How well do first-principles methods describe wakefieldite-(Nd) (NdVO4)?

### Lattice constant c
| source | value | notes |
|---|---|---|
| measured | 6.43 Å | diffraction |
| DFT (r2SCAN) | 6.436 Å | calculated |
| rev-vdW-DF2 | 6.445 Å | calculated |
| DFT-LDA | 6.34 Å | calculated |
| PBE0 | 6.416 Å | calculated |
| DFT (PBE) | 6.459 Å | calculated |
| SCAN | 6.424 Å | calculated |
| HSE06+D3 | 6.389 Å | calculated |
| vdW-DF3-opt2 | 6.436 Å | calculated |
| RPBE | 6.506 Å | calculated |
| LAK | 6.5 Å | calculated |
| hybrid DFT (HSE06) | 6.415 Å | calculated |
| DFT (PBEsol) | 6.387 Å | calculated |
| B3LYP | 6.481 Å | calculated |
| vdW-DF2 | 6.601 Å | calculated |

### Lattice constant a
| source | value | notes |
|---|---|---|
| measured | 7.331 Å | zircon, powder XRD Rietveld |
| DFT (r2SCAN) | 7.36 Å | calculated |
| DFT-LDA | 7.264 Å | calculated |
| DFT (PBE) | 7.419 Å | calculated |
| MS2 | 7.343 Å | calculated |
| revPBE+D3 | 7.372 Å | calculated |
| RPBE | 7.512 Å | calculated |
| vdW-DF-cx | 7.347 Å | calculated |
| DFT (PBEsol) | 7.333 Å | calculated |
| hybrid DFT (HSE06) | 7.358 Å | calculated |
| PBE0 | 7.357 Å | calculated |
| r²SCAN+rVV10 | 7.332 Å | calculated |
| rVV10 | 7.408 Å | calculated |
| r²SCANh | 7.344 Å | calculated |
| vdW-DF3-opt2 | 7.354 Å | calculated |

### Static dielectric constant
| source | value | notes |
|---|---|---|
| measured | 12 | polycrystal, 96% dense, microwave dielectric measurement |
| DFT (r2SCAN) | 10.6 | calculated |